LC-ωPBE run on ordered GeS0.5Se0.25Te0.25 (C2/m) (remark: doubtful) finished: computed E_gap = 3.9 eV
M06-SX run on Pb3ZnS3Se (P3m1) finished: computed E_gap = 1.6 eV
DFT (PBEsol) run on NaRbTe (P-62m) (remark: doubtful) finished: one-third of the trace of the high-frequency dielectric tensor = 4.924, directionally averaged long-wavelength refractive index = 2.219
Hartree-Fock run on HGaO2 (R-3m), lattice parameters set to HAlO2 values finished: computed E_gap = 15.2 eV; vs experiment: HGaO2 (α, orthorhombic, Pnma): optical gap 5.27 eV (direct allowed, sol-gel film on quartz annealed at 300 C, UV-VIS absorption)
r2SCAN meta-GGA run on V4MgC2Sb (P-6m2) finished: E_f = -0.3 eV atom⁻¹
DFT (PBEsol) run on GdVO4 (P4/nbm), -2% uniaxial strain along [110] (remark: without LO-TO splitting) finished: ω_max(Γ) = 801 cm-1; vs experiment: unstrained GdVO4 (I41/a): highest zone-centre phonon 830 cm⁻¹ (Raman)
MACE-MPA-0 (machine-learned potential) run on CaCdCu (P4/nmm) finished: shear modulus (VRH average) = 16.81 GPa, Young's modulus (Voigt–Reuss–Hill average) = 44.13 GPa, elastic tensor component C11 = 52.47 GPa, elastic tensor component C12 = 30.13 GPa, elastic tensor component C13 = 33.37 GPa, elastic tensor component C33 = 55.57 GPa
PET-MAD-S 1.6 (machine-learned potential) run on GaAl3BAs5 (R3m), -0.75% equibiaxial strain in (0001) (remark: without LO-TO splitting) finished: ω_max(Γ) = 618 cm-1
r2SCAN meta-GGA run on ScBi2S4Br (C2/m) finished: hole eff. mass (directional harmonic avg.) = 0.654 m_e
BEEF-vdW run on SrIn4 (I4/mmm) finished: DOS within ~0.2 eV of EF = 0.322 states/eV per atom
HISS run on Ag2In (Cmcm), +1.5% (001) biaxial strain, out-of-plane dimension fixed finished: DOS within ~0.2 eV of EF = 0.238 states/eV per atom, strain energy per atom = 4.341 meV/atom, average in-plane stress (σxx + σyy)/2 (tensile > 0) = 2.328 GPa
MS-B86bl run on Sr2LaRuO6 (P-1) (remark: not the ground state) finished: E_f = -2.3 eV atom⁻¹